[PET-MAD-S 1.6 (machine-learned potential)] CdPdSr₂ (No. 123): polycrystalline shear modulus in the Voigt-Reuss-Hill approximation = 16.62 GPa, isotropic Young's modulus in the Voigt–Reuss–Hill (VRH) scheme = 43.28 GPa, C11 = 59.91 GPa, C12 = 25.16 GPa, C13 = 27.31 GPa, C33 = 49.82 GPa
[AM05] NbTi₂SiGe₅ (No. 5), at 2 GPa: near-Fermi-level density of states (DOS, window half-width ≈ 0.2 eV) = 0.333 states/eV per atom
[HSE06] CuUCsSe₃ (No. 63), +1% biaxial strain in the (100) plane: magnetic moment per atom = 0.3 μ_B/atom
[HSE06+D3(BJ)] HgSbAs (No. 156) (remark: doubtful: it includes the strain energy of another functional's geometry): energy relative to the R3m phase = -35.55 meV/atom
[LDA] AlHf₅C₂ (No. 187): calculated bandgap = 0.0 eV
[r2SCAN] Al₅Pt (No. 164): V/N = 16 Å³ per atom
[PBEsol] Mg₂GeO₄ (No. 139), at 16 GPa: V/N = 10 Å³ per atom [experiment: Mg2GeO4 (Fd-3m) at ambient pressure: volume = 10.01 Å³/atom (diffraction)]
[r2SCAN] Ni₆LuSe₈ (No. 225): V/N = 24 Å³ per atom
[HISS] delta-UGd₆O₁₂: maximum local spin moment = 6.846 μB
[PBEsol] CuRh2Se4 (Fd-3m): formation energy = -0.4 eV per atom
[r2SCAN] Hf₄N (No. 64): V/N = 18 Å³ per atom
[LDA] NiZrSi₃ (No. 65), at 3 GPa: near-Fermi-level density of states (DOS, window half-width ≈ 0.2 eV) = 0.207 states/eV per atom
[PBEsol] CuAgMgSiSe2Te2 (C2): formation energy = -0.3 eV per atom
[PBEsol] Ni₃PtSi₄ (No. 36): near-Fermi-level density of states (DOS, window half-width ≈ 0.4 eV) = 0.285 states/eV per atom
[HSE06] Mn2V3AlS8 (R-3m): V/N = 19 Å³ per atom
[SG4] InAl2GaSb3As (Pm), -1% biaxial strain in the (001) plane: V/N = 28 Å³ per atom